crystal  space group  case  theory  remark  result  experiment
SrSeO4  I4_1/a  -  r²SCAN+D4  without LO-TO splitting  ω_max(Γ) 877 1/cm  -
beta-TeO3  -  at 8 GPa  DFT (PBEsol)  -  volume per atom 10.9 Å³ per atom  TeO3 (R-3c) at ambient pressure: volume 11.27 Å³/atom (diffraction)
HfP2  P4/nmm  -  HSE06 hybrid DFT  -  calculated energy band gap 0.00 eV  -
Ru2AlSi  Fm-3m  -0.5% uniaxial strain along [110]  r2SCAN meta-GGA  without LO-TO splitting  ω_max(Γ) 360 1/cm  -
Mg2PbSe4  I-42m  -  DFT-LDA  -  bulk elastic modulus 25 GPa  -
ScHfTi2P2  I4mm  -  PBEsol+DMFT  -  largest long-lived d-shell local moment in the paramagnetic state 0.207 μ_B; max. instantaneous d moment 1.644 μ_B; quasiparticle mass enhancement 1.167  -
chalcopyrite ZnSiAs2  -  -  r2SCAN meta-GGA  -  lattice constant a 5.606 Å; lattice constant c 10.93 Å; density ρ 4.706 g/cm³; average distance from each atom to its closest neighbor 2.387 Å  a = 5.61, c = 10.88 Å (chalcopyrite, 298 K), density 4.7 g/cm³ (chalcopyrite)
GaN  -  +4.5% shear strain between [1-100] and [11-20]  PBEsol+D4  without LO-TO splitting  ω_max(Γ) 693 1/cm  unstrained GaN (P63mc): highest zone-centre phonon 692 cm⁻¹ (300 K, inelastic x-ray scattering)
Rb2LiMoF6  Fm-3m  -  HISS  -  maximum site-projected spin moment 2.016 μ_B  -
RbY2TlSe4  P-6m2  -  DFT-LDA  -  calculated energy band gap 1.59 eV  -
ZrRu6P4  P-6m2  -  AM05  -  formation energy per atom -0.81 eV per atom  -
AlB2-type MgB2  -  +1.5% uniaxial strain along [11-20]  DFT-LDA  -  volume per atom 9.3 Å³ per atom  unstrained MgB2 (P6/mmm): volume 9.68 Å³/atom (diffraction)
Fe6Ga2C  P4/mmm  -  HSE12s  -  calculated energy band gap 0.00 eV  -
FrK3I4  Cmmm  -  PET-MAD-S 1.6 (machine-learned potential)  -  volume per atom 49.6 Å³ per atom  -
Hf3VN4  Pmmm  -  HSE06 hybrid DFT  -  magnetic moment per atom 0.26 μ_B/atom  -
NbW3CN3  Amm2  -  MACE-MPA-0 (machine-learned potential)  -  volume per atom 10.2 Å³ per atom  -